Simulation summary

formula & symmetry & case & method & remark & result & lab value \\
\hline
1T-titanium diselenide & P-3m1, #164 & under 4 GPa pressure & LDA & - & density of states within about 0.2 eV of the Fermi energy 0.329 states/eV per atom; average vF 4.869 10⁵ m/s & - \\
TaBiBa2O6 & P4/mmm, #123 & - & GGA-PBEsol & - & crystal density 8.086 g/cm3; mean distance to the closest neighbouring atom 2.245 Å; a 4.267 Å; c-axis length 8.579 Å; average nearest-neighbor distance at the 12-coordinate Ba site 3.026 Å & - \\
Zn6Te5S & P31m, #157 & - & GGA-PBEsol & - & electron band mass 0.11 m_e & - \\
zinc-blende InP & F-43m & -2.25% uniaxial strain along [110] & optB88-vdW & - & volume per atom 26.4 Å³/atom & unstrained InP (F-43m): volume 25.27 Å³/atom (diffraction) \\
GeSn2SSe2 & P3m1 & - & PET-OMAD-S (machine-learned potential) & - & lowest zone-centre optic mode frequency (negative when imaginary) 41.56 cm^-1 & - \\
Al3InNAs3 & Cm, #8 & - & GGA-PBEsol & - & a 7.779 Å; unit cell dimension b 7.719 Å; c-axis length 6.560 Å; crystal density 4.489 g/cm3; mean distance to the closest neighbouring atom 2.164 Å; β angle of the conventional unit cell 125.3 degrees & - \\
ScBa2SbS6 & Fm-3m, #225 & - & PET-OMAD-S (machine-learned potential) & - & E_form -1.33 eV per atom & - \\
Si2CO6 & C2, #5 & uniaxial [010] strain of +2% & HSE06@PBE & - & calculated energy gap 7.99 eV & - \\
Al2FeLa3O9 & P-3m1, #164 & shear strain of +3.6% between the [1-100] and [11-20] directions & GGA-PBE & - & maximum site-projected spin moment 3.952 Bohr magnetons; strain energy 3.861 meV per atom; shear component of the stress tensor 3.845 GPa & - \\
ordered MgS0.25Se0.25Te0.5 & P3m1, #156 & - & GGA-PBE & - & reciprocal of the direction-averaged inverse hole effective mass 0.520 m_e; shear modulus (VRH average) 13.82 GPa; Young's modulus (Voigt–Reuss–Hill average) 37.17 GPa; elastic tensor component C11 59.84 GPa; elastic tensor component C12 31.55 GPa & - \\
MoWN2 & P-3m1 & -3.6% uniaxial strain along [0001], other dimensions held & PET-OMAD-S (machine-learned potential) & - & strain energy 28.82 meV per atom; stress along the uniaxial loading direction (positive for tension) -27.47 GPa & - \\
L12 PdAu3 & Pm-3m & +3% uniaxial strain along [001] & WC & - & calculated energy gap 0.00 eV & - \\
Ti6BSi2 & P-62m, #189 & - & SevenNet-0 (machine-learned potential) & - & volume per atom 14.7 Å³/atom & volume 14.86 Å³/atom (diffraction) \\
ZnCdSeO & I212121, #24 & - & MACE-MPA-0 (machine-learned potential) & - & lowest zone-centre optic mode frequency (negative when imaginary) 56.74 cm^-1 & - \\
ordered GaP0.5As0.5 & Pmn21, #31 & uniaxial [010] strain of +0.8% & GGA-PBEsol & - & volume per atom 21.4 Å³/atom & - \\
Si4Ge3C & P-43m, #215 & +1.5% equibiaxial strain in (001) & GGA-PBE & doubtful: it includes the strain energy of another functional's geometry & strain energy -4.942 meV per atom & - \\
Mg5ZnO6 & Cmmm & - & GGA-PBEsol & - & reciprocal of the direction-averaged inverse hole effective mass 0.823 m_e & - \\
RuV2TiO6 & R3, #146 & - & PET-OMat-S (machine-learned potential) & - & volume per atom 10.7 Å³/atom & - \\
Ge5Si2C & P3m1, #156 & uniaxial [11-20] strain of -1.5% & GGA-PBEsol & - & a 3.781 Å; c-axis length 12.56 Å; crystal density 4.653 g/cm3; mean distance to the closest neighbouring atom 2.251 Å; smallest first-neighbour distance of carbon 2.013 Å; distance from carbon to the furthest atom in its first coordination sphere 2.271 Å & - \\
Sc2InAlGaN5 & Cm & +3% biaxial strain in the (001) plane & r2SCAN+rVV10 & - & reciprocal of the direction-averaged inverse hole effective mass 0.766 m_e & - \\
gamma′-Co3Nb & - & under 7.5 GPa pressure & LDA & - & elastic tensor component C44 200.0 GPa; isotropic Poisson ratio (VRH) 0.282; speed of sound (longitudinal, polycrystalline) 7.231 km/s; polycrystalline transverse sound velocity 3.981 km/s; Debye temperature ΘD from the average sound velocity 592.8 K & - \\
Al2Ga3InP6 & Pm, #6 & uniaxial [010] strain of +1% & GFN1-xTB (tight binding) & - & strain energy 0.673 meV per atom; stress along the uniaxial loading direction (positive for tension) 0.953 GPa & - \\
CoNiSi & F-43m, #216 & - & GGA-PBEsol & - & average vF 2.611 10⁵ m/s; orientationally averaged unscreened plasma frequency 4.318 eV; direction-averaged ρλ 9.525 10⁻¹⁶ Ω m² & - \\
ordered ReMoS3.5Se0.5 & P3m1, #156 & - & PBE+D3(BJ) & - & density of states within about 0.4 eV of the Fermi energy 0.455 states/eV per atom & - \\
AlYSe3 & R32, #155 & - & GGA-PBE & - & calculated Eg (direct) 1.218 eV & - \\
SnZnCs6S6 & Cm, #8 & -2.4% equibiaxial strain in (100) & GGA-PBEsol & - & volume per atom 34.4 Å³/atom & - \\
1T-ZrSe2 & P-3m1 & on the lattice of SnSe2 & PBE+D3(BJ) & without LO-TO splitting & maximum zone-center phonon frequency (no LO-TO splitting) 232 cm^-1 & - \\
HfPd4Si & Pmmn, #59 & - & WC & doubtful: it includes the strain energy of another functional's geometry & E_form -0.67 eV per atom & - \\
W3NbC2N2 & Pmm2, #25 & - & MS2 & - & density of states within about 0.2 eV of the Fermi energy 0.229 states/eV per atom & - \\
Pd5Ca & P6/mmm, #191 & - & GGA-PBEsol & - & volume per atom 17.5 Å³/atom & volume 16.15 Å³/atom (diffraction) \\
Rb2MnSe2 & Ibam & +1.8% shear strain between [010] and [100] & LDA & - & magnetization M 1.00 μ_B/atom & - \\
AlCo2Nb & P4/mmm, #123 & - & AM05 & - & calculated energy gap 0.00 eV & - \\